Calculated properties

Task: estimate the MS2 result for GaAs.
Answer: volume 23 Å³/atom
In the lab, it shows a volume of 22.59 Å³/atom (diffraction).

Task: estimate the r2SCAN result for a nanosheet of VS$_{2}$ (uniaxial strain of +3% in the sheet plane, transverse to the shortest primitive vector).
Answer: mean density of states in a window of roughly ±0.2 eV centred on E$_{F}$ 0.815 states/eV per atom and uniaxial stress (tension positive) 2.559 N/m

Task: estimate the PET-MAD-S 1.6+D3(BJ) (machine-learned potential) result for an atomically thin sheet of In6 S1 Se4 Te1 (in-plane uniaxial ε = +0.8%, ⊥ shortest lattice translation).
Answer: strain energy 0.361 meV/atom and uniaxial stress (tension positive) 0.400 N/m

Task: estimate the PBE result for rocksalt NiO.
Answer: net spin moment 0.9 μB per atom

Q: What does revTPSS give for WVO$_{5}$ (space group I4mm)?
A: The mean density of states in a window of roughly ±0.2 eV centred on E$_{F}$ is 0.311 states/eV per atom.

Q: What does WC give for VTa$_{3}$O$_{10}$ (space group Pm) (remark: doubtful)?
A: The conduction-band effective mass is 1.51 m0.

Task: estimate the PW91 result for TaLuO$_{4}$ (space group P2$_{1}$) (remark: without LO-TO splitting).
Answer: ω$_{max}$(Γ) 774 cm-1

Q: What does PET-OMat-S (machine-learned potential) give for TaVN2 (space group Imm2)?
A: The volume is 10 Å³/atom.

Task: estimate the PET-OMAD-S (machine-learned potential) result for TaScB$_{4}$ (space group Pmmm) (under biaxial strain of -1.5% in the (001) plane).
Answer: strain energy 7.382 meV/atom and average in-plane normal stress (+ tensile, − compressive) -8.946 GPa

Task: estimate the WC result for CrWB$_{8}$ (space group C2/m).
Answer: mean density of states in a window of roughly ±0.2 eV centred on E$_{F}$ 0.116 states/eV per atom

Task: estimate the PBEsol result for AlSc$_{4}$YN$_{6}$ (space group P4mm) (+2% equibiaxial strain in (001), other strain components zero).
Answer: average distance from each atom to its closest neighbor 2.146 Å, shortest Sc–neighbor distance in the first coordination shell 2.053 Å and longest Sc bond length in the first coordination shell 2.301 Å

Task: estimate the PET-OMAD-S (machine-learned potential) result for AlGa (space group R-3m) (remark: without LO-TO splitting).
Answer: ω$_{max}$(Γ) 248 cm-1

Q: What does PBEsol give for Al$_{4}$InP$_{2}$As$_{3}$ (space group R3m)?
A: The volume is 23 Å³/atom.

Task: estimate the PBE result for AgCo (space group P3m1).
Answer: mean density of states in a window of roughly ±0.2 eV centred on E$_{F}$ 0.548 states/eV per atom, mean Fermi velocity ⟨v$_{F}$⟩ 4.906 10⁵ m/s, spin polarization P close to the Fermi level -47.30 % and maximum atom-resolved spin moment 1.783 μB

Task: estimate the LDA result for indium gallium aluminum nitride (In4GaAlN6) (space group P3m1, trigonal).
Answer: lattice constant a 3.373 Å, cell length c 16.58 Å, mass density 6.508 g/cc, average distance from each atom to its closest neighbor 2.015 Å, shortest Al–neighbor distance in the first coordination shell 1.858 Å and longest Al bond length in the first coordination shell 2.014 Å

Q: What does WC give for Ti$_{2}$SrPbO$_{6}$ (space group P4mm) (remark: doubtful)?
A: The conduction-band effective mass is 0.60 m0.

Q: What does GFN1-xTB (tight binding) give for AlAs (under +3% shear between [001] and [110])?
A: The strain energy is 2.303 meV/atom and the σ$_{shear}$ is 1.135 GPa.

Task: estimate the LDA result for CoSb2O4 (space group P42/mbc).
Answer: net spin moment 0.4 μB per atom

Q: What does GW (G0W0 from PBEsol) give for KCsCl$_{2}$ (space group R-3m)?
A: The calculated band gap is 7.6 eV.

Task: estimate the PBE result for Sr2RuSnO6 (space group I4/m) (remark: not the ground state).
Answer: volume 13 Å³/atom

Q: What does PBEsol give for Pt$_{7}$Ag (space group Fm-3m)?
A: The bulk modulus B$_{0}$ is 268 GPa.

Task: estimate the LDA result for NiAs-type CuSn (space group P6$_{3}$/mmc) (uniaxial strain ∥ [0001]: -1.5%).
Answer: volume 18 Å³/atom
In experiments on unstrained CuSn (P63/mmc), the volume is 19.33 Å³/atom (diffraction).

Task: estimate the Tersoff (force field) result for Si$_{3}$Ge$_{5}$ (space group Pmm2) (under biaxial strain of +1.5% in the (100) plane).
Answer: strain energy 5.526 meV/atom and average in-plane normal stress (+ tensile, − compressive) 2.667 GPa

Q: What does PET-OMAD-S (machine-learned potential) give for TiVCo2 (space group Pmm2)?
A: The volume is 12 Å³/atom.